DFT results

Calculations on LuAgOSe [R-3m] with DFT-HSE06 yield a theoretical lowest direct bandgap of 1.07 eV. With DFT-HSE06, we obtain for Cu3PSe4 [Pmn21] a theoretical lowest direct bandgap of 1.13 eV. As measured, it has an optical gap of 1.4 eV (at room temperature, by diffuse reflectance, on a powder). Calculations on LiScZr2Se6 [P-31m] with DFT-HSE06 yield a theoretical lowest direct bandgap of 2.13 eV. With DFT-HSE06, we obtain for In2Al3SbAs4 [C2] a theoretical lowest direct bandgap of 1.67 eV. With r2SCAN+U, we obtain for Tl2NiPdF6 [P4/mmm] a theoretical lowest direct bandgap of 1.85 eV. Calculations on BaSbO3 [Fm-3m] with r2SCANh yield a theoretical lowest direct bandgap of 2.77 eV, a volumetric mass density of 6.73 g/cm^3 and an energy relative to the most stable decomposition products of 82 meV per atom. In experiments on it, the smallest direct gap is 2.54 eV (breathing-distorted cubic perovskite, powder, 300 K, diffuse reflectance spectroscopy). With HSE06+D3, we obtain for kieserite (MgSO4·H2O) a theoretical lowest direct bandgap of 7.84 eV, a volumetric mass density of 2.64 g/cm^3 and an energy relative to the most stable decomposition products of -24 meV per atom. Measurements on it find a density of 2.57 g/cm³. With r2SCAN+U, we obtain for Cr2ThSi2O8 [P422] a theoretical lowest direct bandgap of 2.62 eV.